Simulation summary

Crystal; Symmetry; Case; expt.; Functional; Remark; Result
Co3Zn2O8; P63mc; -; -; r²SCANh; -; "calculated widest gap near the Fermi level 1.499 eV; calculated gap between filled and empty levels 1.499 eV; largest spin moment on one atom 0.760 μB"
Mo4S7Se; Cm; -; -; r²SCAN+D3(BJ)-ATM; doubtful: it includes the strain energy of another functional's geometry; energy of formation -1.02 eV per atom
ordered InP0.25As0.75; Pm; -; -; DFT-PBEsol; -; "lattice constant a 7.005 Å; lattice constant b 4.255 Å; lattice constant c 7.377 Å; density 5.400 g/cm³; mean distance to the nearest neighbour 2.593 Å; β of the conventional cell 90.02 °"
CoWP (cobalt tungsten phosphide); Pnma; -; -; rev-vdW-DF2; -; density of states within about 0.4 eV of the Fermi level 0.614 states/eV per atom
K4HgP2 (potassium mercury phosphide); R-3m; (11-20)-oriented surface, film thickness 14.0 Å; -; DFT-r2SCAN; -; ionization potential 2.82 eV
rhombohedral GeTe; -; (11-20)-oriented surface, film thickness 6.3 Å; -; PW91; -; ionization potential 4.99 eV
HfNbC2 (hafnium niobium carbide); R-3m; molybdenum atom occupying a niobium lattice site (Mo_{Nb}), sublattice concentration 1/7; -; DFT-r2SCAN; -; "lattice constant a 3.207 Å; lattice constant c 15.78 Å; mean distance from the doped site to its 6 nearest neighbours 2.250 Å; change in volume per atom -0.608 %"
LaYTa2O8 (lanthanum yttrium tantalum oxide); P2; -; -; MS2; doubtful: it includes the strain energy of another functional's geometry; energy of mixing from YTaO4 and LaTaO4 in the P2/c structure 12.23 meV/atom
Ga2NP; P3m1; (11-20)-oriented surface, film thickness 5.3 Å; -; DFT-PBEsol; -; calculated smallest direct gap 1.272 eV
Al2Cu; P2/m; Zn substituting for Al (next to 8 Al and 4 Cu), 1 in 24; -; DFT-PBE; -; density of states within about 0.4 eV of the Fermi level 0.312 states/eV per atom
MgSiN2; R-3m; (11-20) surface, 4.2 Å film; MgSiN2 (Pna21): smallest direct gap = 6.35 eV (film, optical transmittance); DFT-r2SCAN; -; calculated smallest direct gap 0.856 eV
ordered In0.4Al0.6N; R-3m; neutral nitrogen vacancy (V_{N}) (site 1 of 3), supercell of 40 atoms; -; DFT-PBE; -; "mean outward shift of the defect site's first shell of neighbours 0.025 Å; largest shift of a host atom 0.120 Å"
Cu-Al compound CuAl; P4/mmm; (110)-oriented surface, film thickness 4.1 Å; -; EAM (force field); -; surface energy 1.46 J/m²
YCl (yttrium chloride); R-3m; -; -; LDA (VWN); -; "density of states at the Fermi level 1.994 states/eV per atom; mean Fermi velocity 0.958 10⁵ m/s"
Ba2SrZrTi2O9; P-3m1; -; -; DFT-PBEsol; -; energy of formation -3.31 eV per atom
ordered Si0.5Ge0.5; C2/c; -; -; DFT (LDA); doubtful: it includes the strain energy of another functional's geometry; energy of formation 0.14 eV per atom